Computed values

TiBiFe2O6 [R3, rhombohedral], under an applied pressure of 12 GPa; PET-OMat-S (machine-learned potential); volume per atom 10.9 Å3/atom
ZrTiO4 [Pmma], -1.5% biaxial strain in the (001) plane; r²SCAN; volume per atom 12.7 Å3/atom
ZrSnS2Se2 [P3m1, trigonal]; rev-vdW-DF2; volume per atom 24.2 Å3/atom
SnSiC2 [P63mc], -1% uniaxial strain along [0001]; PET-OMat-S (machine-learned potential); volume per atom 13.3 Å3/atom
ordered In0.5Al0.5As0.25Sb0.75 [Imm2, orthorhombic], under an applied pressure of 0.5 GPa; PBE; volume per atom 25.4 Å3/atom
ScLaBiFeO6 [R3], +2.4% biaxial strain in the (0001) plane; SevenNet-l3i5+D3(BJ) (machine-learned potential); volume per atom 13.2 Å3/atom
ordered Nb0.5Ta0.5Mo [Fm-3m, cubic]; PBE; volume per atom 16.8 Å3/atom
ZnPtF6 [R-3, rhombohedral], ε_[11-20] = -1%, uniaxial; PET-OMat-S (machine-learned potential); volume per atom 13.1 Å3/atom [expt.: unstrained ZnPtF6 (R-3): volume = 12.37 Å³/atom (diffraction)]
Pb2RuNbO6 [I4/m, tetragonal]; MACE-MPA-0 (machine-learned potential); volume per atom 13.3 Å3/atom
AlN [P63/mmc], started as NiAs type; PBE; volume per atom 8.6 Å3/atom [expt.: AlN (P63mc): volume = 10.43 Å³/atom (diffraction)]
rhombohedral LaGaO3 [R-3c]; MACE-MPA-0 (machine-learned potential); volume per atom 12.1 Å3/atom [expt.: volume = 11.91 Å³/atom (diffraction)]
rutile HfO2; PBEsol; volume per atom 12.6 Å3/atom [expt.: HfO2 (P21/c): volume = 11.53 Å³/atom (diffraction)]